Calculated properties

With r²SCAN, we obtain for orthorhombic Mn<sub>2</sub>NiSn<sub>3</sub> (Cmmm) a ħω_p of 3.27 eV, a root-mean-square Fermi velocity of 3.78 ×10⁵ m/s, a ρ<sub>0</sub> × λ of 18.8 ×10⁻¹⁶ Ω m², a ħω_p,min of 2.14 eV, a max. plasma freq. of 4.02 eV and a resistivity scaling figure of merit ρλ for the best axis of 12.4 ×10⁻¹⁶ Ω m². With r²SCAN, we obtain for tetragonal TaNbMn (I4mm) a ρλ figure of merit along the worst transport axis of 19.6 ×10⁻¹⁶ Ω m². Calculations on cubic Pb<sub>2</sub>Ac<sub>2</sub>O<sub>7</sub> (Fd-3m) with r²SCAN yield a cell volume per atom of 16.1 Å3/atom. Calculations on tetragonal La<sub>4</sub>Ag<sub>2</sub>N (I4/mmm) with r²SCAN yield an electric field gradient V<sub>zz</sub> at Ag of 14.0 ×10²¹ V/m², an EFG asymmetry parameter η at the Ag site of 0.00, an electric field gradient V<sub>zz</sub> at N of 1.38 ×10²¹ V/m², an EFG asymmetry parameter η at the N site of 0.00, an unsigned quadrupole coupling constant (QCC) of N of 0.682 MHz and a highest N NQR frequency of 0.512 MHz. With r2SCAN shifted to the HSE06 gap, we obtain for orthorhombic Cs<sub>2</sub>AgZn(SCN)<sub>5</sub> (Pmn2<sub>1</sub>) a refractive index along the a axis at 589 nm of 1.78, a real part of the refractive index for E ∥ b at 589 nm of 2.01 and an index of refraction along c at a wavelength of 589 nm of 1.87. Calculations on monoclinic MnAu<sub>6</sub>Zn (C2/m) with r²SCAN yield a cell volume per atom of 16.8 Å3/atom. With r²SCAN, we obtain for Sc2GaAl (Pmma) an unsigned quadrupole coupling constant (QCC) of Al of 0.420 MHz and a highest Al NQR frequency of 0.124 MHz. Calculations on rhombohedral Y<sub>3</sub>C (R-3m) with r²SCAN yield a modulus of rigidity (G) of 28.2 GPa, an E of 71.8 GPa, a Poisson's ratio ν of 0.27, a mass per unit volume of 4.44 g/cc, a bulk modulus under hydrostatic loading of 51.6 GPa and a universal elastic anisotropy index of 2.7. Calculations on orthorhombic ScUS<sub>3</sub> (Cmcm) with r²SCAN yield an electric field gradient V<sub>zz</sub> at Sc of -1.18 ×10²¹ V/m², an EFG asymmetry parameter η at the Sc site of 0.21, an unsigned quadrupole coupling constant (QCC) of Sc of 6.29 MHz and a highest Sc NQR frequency of 1.34 MHz. With r2SCAN+rVV10, we obtain for triclinic SrSbS<sub>2</sub>F (P-1) a Pugh ratio (K/G) of 1.77, a compressional wave velocity of 3.62 km s⁻¹, a transverse acoustic velocity of 2.06 km s⁻¹, an average elastic wave velocity v<sub>m</sub> of 2.29 km s⁻¹, a Debye temperature of 241 K and a minimum lattice contribution to the thermal conductivity of 0.54 W/mK. Calculations on monoclinic Mg<sub>2</sub>CrTiN<sub>4</sub> (P2/m) with r²SCAN yield a magnetic moment per atom of 0.25 Bohr magnetons per atom. With HSE, we obtain for orthorhombic MgHg<sub>2</sub>S<sub>3</sub> (Cmc2<sub>1</sub>) a computed band-gap energy of 1.75 eV. Calculations on rhombohedral Rb<sub>4</sub>NaNp<sub>3</sub>S<sub>8</sub> (R-3m) with r2SCAN+rVV10 yield a μ_0M_s of 0.26 T and a DOS spin polarization at E<sub>F</sub> of 100 %. Calculations on monoclinic Li<sub>2</sub>NdTmSe<sub>4</sub> (P2/m) with r²SCAN yield a cell volume per atom of 23.7 Å3/atom. With r²SCAN, we obtain for tetragonal Sc<sub>4</sub>IrAg<sub>3</sub> (P4/mmm) an unscreened intraband plasma energy of 5.18 eV, a smallest principal Drude plasma energy ħω_p of 5.09 eV, a lowest plasmon energy ħω_pl of 11.53 eV, a Q<sub>LSP</sub> (−ε′/ε″) at 633 nm of 0.38, an α<sub>s</sub> (opaque sample) of 42 % and a visible light transmittance of a 10 nm film of 50 %. With r2SCAN+rVV10, we obtain for monoclinic KLiNpSe<sub>3</sub> (P2<sub>1</sub>/m) an effective mass of electrons of 15.00 m_0. Calculations on tetragonal Sc<sub>5</sub>Mg<sub>4</sub>Ag (P4/mmm) with r²SCAN yield a mean Bader atomic volume of scandium of 17.0 Å3, a mean Bader atomic volume of magnesium of 26.8 Å3 and a mean Bader atomic volume of silver of 33.3 Å3. With r²SCAN, we obtain for orthorhombic Ag<sub>2</sub>Cr<sub>3</sub>TaS<sub>8</sub> (P222<sub>1</sub>) a single-crystal elastic constant C11 of 118 GPa, a single-crystal elastic constant C12 of 70.8 GPa, a single-crystal elastic constant C13 of 54.6 GPa, a single-crystal elastic constant C22 of 107 GPa, a single-crystal elastic constant C23 of 66.4 GPa and a single-crystal elastic constant C33 of 123 GPa. Calculations on tetragonal MnCoIr<sub>6</sub> (P4/mmm) with r²SCAN yield a volume scaling exponent of the magnetic moment of 1.37 and a bulk modulus under hydrostatic loading of 298 GPa. Calculations on monoclinic C<sub>2</sub>H<sub>12</sub>CuN<sub>8</sub>O<sub>8</sub> (C2/c) with r2SCAN+rVV10 yield an occupation n_3d per Cu atom of 9.3, a centroid of the occupied Cu 3d PDOS (E<sub>VBM</sub> = 0) of -2.15 eV, an occupation n_2p per C atom of 2.3, a centroid of the occupied C 2p PDOS (E<sub>VBM</sub> = 0) of -5.41 eV, an occupation n_2p per O atom of 4.4 and a centroid of the occupied O 2p PDOS (E<sub>VBM</sub> = 0) of -4.23 eV. Calculations on rhombohedral ScMgPd<sub>4</sub>Ga<sub>2</sub> (R-3m) with r²SCAN yield a ρλ figure of merit along the worst transport axis of 16.9 ×10⁻¹⁶ Ω m². Calculations on Mn2OF3 (Imma) with r2SCAN+U yield a μ_0M_s of 1.46 T. Calculations on orthorhombic CsRbAs<sub>2</sub>P (Fmmm) with r2SCAN+rVV10 yield an occupation n_4p per As atom of 3.7, a centroid of the occupied As 4p PDOS (E<sub>VBM</sub> = 0) of -2.99 eV, an occupation n_3p per P atom of 3.8 and a centroid of the occupied P 3p PDOS (E<sub>VBM</sub> = 0) of -3.09 eV. With r2SCAN shifted to the HSE06 gap, we obtain for rhombohedral Cs<sub>2</sub>U<sub>3</sub>HfO<sub>12</sub> (R-3m) a refractive index for 589 nm light polarised normal to the c axis of 2.03 and an index of refraction along c at a wavelength of 589 nm of 2.02. Calculations on tetragonal MnFe<sub>3</sub> (I4/mmm) with r²SCAN yield an absorption cross section per particle volume (C<sub>abs</sub>/V) for a small sphere immersed in water, 400 to 700 nm of 17 μm²/μm³ and an absorption cross section per particle volume (C<sub>abs</sub>/V) for a small sphere immersed in water, 700 to 1350 nm of 7.4 μm²/μm³. Calculations on Cu3ReBr2F6 (C2/m) with r²SCAN yield a cell volume per atom of 17.6 Å3/atom. Calculations on orthorhombic AuSn (Cmcm) with r²SCAN yield an interband contribution to ε<sub>2</sub> at 3 eV of 11 and an interband contribution to ε<sub>2</sub> at 5 eV of 4.5. With r2SCAN+rVV10, we obtain for C2H3CuO2 (P21/m) a cell volume per atom of 9.1 Å3/atom. When it is measured, the volume is 9.88 Å³/atom (213 K, diffraction). Calculations on tetragonal La<sub>3</sub>Se<sub>2</sub>S (I4/mmm) with r2SCAN+rVV10 yield an absorption cross section per particle volume (C<sub>abs</sub>/V) for a small sphere immersed in water, 400 to 700 nm of 40 μm²/μm³ and an absorption cross section per particle volume (C<sub>abs</sub>/V) for a small sphere immersed in water, 700 to 1350 nm of 15 μm²/μm³. With r²SCAN, we obtain for orthorhombic Y<sub>3</sub>Mg<sub>2</sub>Ni<sub>2</sub> (Cmmm) an enthalpy of formation of -0.27 eV atom⁻¹. Calculations on cubic Mn<sub>4</sub>Co<sub>7</sub>As<sub>6</sub> (Im-3m) with r²SCAN yield a magnetic moment per atom of 1.47 Bohr magnetons per atom. Calculations on Ba2AuGa2 (C2/c) with r²SCAN yield a ρλ figure of merit along the worst transport axis of 44.2 ×10⁻¹⁶ Ω m².